{"formula": "CuIn2LiSe4", "sg": "I-4", "xc": "PET-OMAD-S (machine-learned potential)", "volume [Å³/atom]": 24.8}
{"formula": "zinc-blende HgSe", "sg": "F-43m", "case": "+1.2% biaxial strain in the (111) plane", "xc": "GGA-PBE", "lattice constant a [Å]": 6.291, "density [g/cm³]": 7.461, "mean distance to the nearest neighbour [Å]": 2.716, "shortest distance from Hg to its first shell of neighbours [Å]": 2.716, "longest distance from Hg to its first shell of neighbours [Å]": 2.727, "strain normal to the (111) plane [%]": -0.960, "measured": "unstrained HgSe (tiemannite, F-43m): density 8.266 g/cm³; unstrained HgSe (zincblende, F-43m): a = 6.085 Å (293 K)"}
{"formula": "CdZn3Se4", "sg": "P-43m", "xc": "GGA-PBEsol", "lattice constant a [Å]": 5.745, "density [g/cm³]": 5.468, "mean distance to the nearest neighbour [Å]": 2.471}
{"formula": "MnS2Zn", "sg": "Cm", "case": "+1% (001) biaxial strain", "xc": "r2SCAN+rVV10", "largest spin moment on one atom [μB]": 4.105}
{"formula": "Al2Ga2InSb5", "sg": "Imm2", "case": "-1% (100) biaxial strain", "xc": "GGA-PBEsol", "lattice constant a [Å]": 4.427, "lattice constant b [Å]": 4.357, "lattice constant c [Å]": 30.73, "density [g/cm³]": 5.139, "mean distance to the nearest neighbour [Å]": 2.663, "shortest distance from Sb to its first shell of neighbours [Å]": 2.648}
{"formula": "Sc2In2AlN5", "sg": "I4mm", "xc": "PET-OMat-S (machine-learned potential)", "lowest optical phonon at the zone centre (negative if imaginary) [cm⁻¹]": -190.3}
{"formula": "AgS2Sb", "sg": "R3m", "xc": "r²SCAN", "energy of formation [eV/atom]": -0.15, "measured": "AgS2Sb (phase not stated): formation enthalpy -103 kJ/mol (298 K, EMF)"}
{"formula": "full-Heusler AlCo2Fe", "case": "+1.5% uniaxial strain parallel to [001]", "xc": "revTPSS", "mean Fermi velocity [10⁵ m/s]": 6.811, "largest spin moment on one atom [μB]": 2.763, "measured": "CoFe0.5Al0.5 (Pm-3m): ordered moment 2.68 μB (film, 10 nm, for Fe, 300 K, XMCD sum rules)"}
{"formula": "GeIn2O7Si", "sg": "Cm", "xc": "GGA-PBEsol", "mean electron mass [m_e]": 0.30}
{"formula": "B1 CSi", "xc": "WC", "remark": "doubtful: it includes the strain energy of another functional's geometry", "energy relative to the P63mc (form 1) structure [meV/atom]": 686.4}
{"formula": "rhombohedral Bi", "sg": "R-3m", "case": "(0001) biaxial strain, ε_∥ = -1.5%, ε_⊥ = 0", "xc": "r²SCAN", "density of states within about 0.2 eV of the Fermi level [states/eV per atom]": 0.078, "energy relative to the unstrained cell [meV/atom]": 5.180, "mean in-plane stress, positive in tension [GPa]": -1.523}
{"formula": "Al2GaN4Y", "sg": "C2/m", "case": "+1% uniaxial strain parallel to [100]", "xc": "r²SCAN", "energy relative to the unstrained cell [meV/atom]": 1.283, "uniaxial stress, positive in tension [GPa]": 4.112}
{"formula": "HfNbS4", "case": "two-dimensional crystal, uniaxial ε = -1.2% along the shortest lattice translation", "xc": "GGA-PBEsol", "transverse strain in the plane [%]": 0.237}
{"formula": "MoSeTe", "sg": "P-6m2", "case": "+4.5% [11-20]/[0001] shear strain", "xc": "r2SCAN+rVV10", "calculated band gap [eV]": 0.54}
{"formula": "Ge2MgSc", "sg": "Amm2", "case": "-0.8% (001) biaxial strain", "xc": "GGA-PBEsol", "volume [Å³/atom]": 18.6}
{"formula": "Na2NbO6Ta", "sg": "P4/m", "xc": "GGA-PBE", "remark": "doubtful", "mean electron mass [m_e]": 0.43}
{"formula": "Ba2O6PbSn", "sg": "C2/m", "xc": "GGA-PBE", "volume [Å³/atom]": 15.6}
{"formula": "AlAsGa5Sb5", "sg": "Pmm2", "xc": "PET-OMat-S (machine-learned potential)", "volume [Å³/atom]": 28.9}
{"formula": "Cr3AuZn2", "sg": "P-3m1", "xc": "LDA", "density of states within about 0.2 eV of the Fermi level [states/eV per atom]": 1.145, "spin polarisation near the Fermi level [%]": 23.14, "largest spin moment on one atom [μB]": 2.917}
{"formula": "ordered Sn0.25Si0.75", "sg": "R3m", "case": "+1.5% uniaxial strain parallel to [11-20]", "xc": "r²SCAN", "volume [Å³/atom]": 23.7}
{"formula": "cubic AsGa", "case": "+2% (110) biaxial strain", "xc": "CHGNet 0.3.0 (machine-learned potential)", "energy relative to the unstrained cell [meV/atom]": 2.093, "mean in-plane stress, positive in tension [GPa]": 0.920}
{"formula": "AuGe2Zn", "sg": "Pmn21", "xc": "PET-OMAD-S (machine-learned potential)", "remark": "doubtful: it relaxed to a cell whose proportions differ from the given one's by over 8%; without LO-TO splitting", "top optical phonon [cm-1]": 197}
{"formula": "Se3Y2", "sg": "R-3m", "xc": "LDA", "bulk modulus [GPa]": 35}
{"formula": "FeLaO3", "sg": "Imma", "case": "under 3 GPa", "xc": "GGA-PBEsol", "remark": "doubtful", "density of states within about 0.2 eV of the Fermi level [states/eV per atom]": 0.555}